Computed values

1. Pd<sub>3</sub>Mg<sub>2</sub>As<sub>2</sub> (C2/m, No. 12): r2SCAN mean atomic volume 17 Å3/atom
2. BaMg2Zn2 (I4/mmm): r2SCAN mean atomic volume 26 Å3/atom
3. Ba2MgRhO6 (Fm-3m): r2SCAN mean atomic volume 13 Å3/atom
4. CoBr2·6H2O (C2/m): r2SCAN+U+rVV10 mean atomic volume 10 Å3/atom
5. Al<sub>12</sub>NiSc<sub>4</sub> (Im-3m, No. 229): r2SCAN mean atomic volume 17 Å3/atom
6. K<sub>3</sub>NaSe<sub>2</sub>O<sub>6</sub> (P-3m1, No. 164): r2SCAN mean atomic volume 17 Å3/atom
7. YBaCl<sub>5</sub> (C2/c, No. 15): r2SCAN+rVV10 mean atomic volume 30 Å3/atom
8. AuNa<sub>3</sub>Cl<sub>6</sub> (P2<sub>1</sub>/c, No. 14): r2SCAN+rVV10 mean atomic volume 24 Å3/atom
9. Ni<sub>4</sub>ScY (F-43m, No. 216): r2SCAN mean atomic volume 14 Å3/atom
10. La<sub>2</sub>CaSe<sub>3</sub> (Immm, No. 71): r2SCAN+rVV10 mean atomic volume 27 Å3/atom
11. Rb<sub>4</sub>As<sub>2</sub>Se<sub>5</sub> (Cm, No. 8): r2SCAN+rVV10 mean atomic volume 36 Å3/atom
12. C<sub>10</sub>H<sub>14</sub>N<sub>8</sub>O<sub>4</sub>S<sub>2</sub> (P2<sub>1</sub>/c, No. 14): r2SCAN+rVV10 mean atomic volume 10 Å3/atom
13. Au<sub>3</sub>Nb<sub>2</sub> (I4/mmm, No. 139): r2SCAN mean atomic volume 17 Å3/atom
14. Sc2ZnP (Amm2): r2SCAN mean atomic volume 18 Å3/atom
15. ZrHfAs (Pnma, No. 62): r2SCAN mean atomic volume 20 Å3/atom
16. Ni2CuSn (Pmmn): r2SCAN mean atomic volume 13 Å3/atom; vs measured: Ni2CuSn (Fm-3m): volume = 13.05 Å³/atom (diffraction)
17. Ir<sub>4</sub>RuY<sub>5</sub> (P4/mmm, No. 123): r2SCAN mean atomic volume 20 Å3/atom
18. SnU<sub>2</sub>Na<sub>2</sub>Se<sub>6</sub> (C2/m, No. 12): r2SCAN+rVV10 mean atomic volume 28 Å3/atom
19. C<sub>8</sub>H<sub>7</sub>Br<sub>2</sub>NO (P2<sub>1</sub>/c, No. 14): r2SCAN+rVV10 mean atomic volume 11 Å3/atom
20. ZnAg<sub>2</sub>La<sub>5</sub> (I4/mcm, No. 140): r2SCAN mean atomic volume 29 Å3/atom
21. Pd8PTe2 (C2/m): r2SCAN mean atomic volume 17 Å3/atom
22. ReTl<sub>2</sub>Br<sub>6</sub> (Fm-3m, No. 225): r2SCAN+rVV10 mean atomic volume 30 Å3/atom
23. Ba2Fe(HP2O7)(P2O7) (P1): r2SCAN+U mean atomic volume 13 Å3/atom
24. VRh<sub>2</sub>Si (Cmcm, No. 63): r2SCAN mean atomic volume 13 Å3/atom